| compound | space group | case | functional | cell volume per atom [Å3/atom] | experiment |
|---|---|---|---|---|---|
| InAlGe | P6$_3$/mmc | - | PBEsol | 22.0 | - |
| LiTaO$_3$ | R-3 | ordered R3 structure with 57% unlike-atom pairs | MACE-MPA-0 (machine-learned potential) | 15.0 | LiTaO3 (R3c): volume 10.57 Å³/atom (293 K, diffraction) |
| Na$_2$Mn$_2$CS | P4mm | - | PBEsol | 17.8 | - |
| TaNbC$_2$ | R-3m | - | PBE | 11.3 | - |
| AlB2-type ZrB$_2$ | P6/mmm | - | optB88-vdW | 10.3 | volume 10.18 Å³/atom (diffraction) |
| Hf$_2$GeSiO$_8$ | Pmmm | - | PBEsol | 10.7 | - |
| FeCoPtNi | Pmmm | -0.5% uniaxial strain parallel to [010] | PBEsol | 11.9 | - |
| ScMg$_2$Se$_3$F | P-6m2 | +3% (0001) biaxial strain | rSCAN | 19.1 | - |
| Ag | R-3m | +3% uniaxial strain parallel to [1-100] | r2SCAN | 17.5 | unstrained Ag (Fm-3m): volume 17.05 Å³/atom (293 K, diffraction) |
| NiRu$_2$Zn | P4/mmm | - | MACE-MPA-0 (machine-learned potential) | 13.1 | - |
| SnGeSi$_6$ | P-42m | - | SevenNet-0 (machine-learned potential) | 22.1 | - |
| CaHfAs$_2$ | R-3m | -0.5% (0001) biaxial strain | rev-vdW-DF2 | 22.7 | - |
| cubic Pb2HfRuO6 | Fm-3m, cubic | - | PBEsol | 12.9 | - |
| HfTiIr2Si4 | Pm | at 1.5 GPa | PBEsol | 14.4 | - |
| Mg$_2$GePBr$_3$ | P4/mmm | - | LDA | 22.2 | - |
| InAlO$_3$ | R32 | - | PBEsol | 10.5 | - |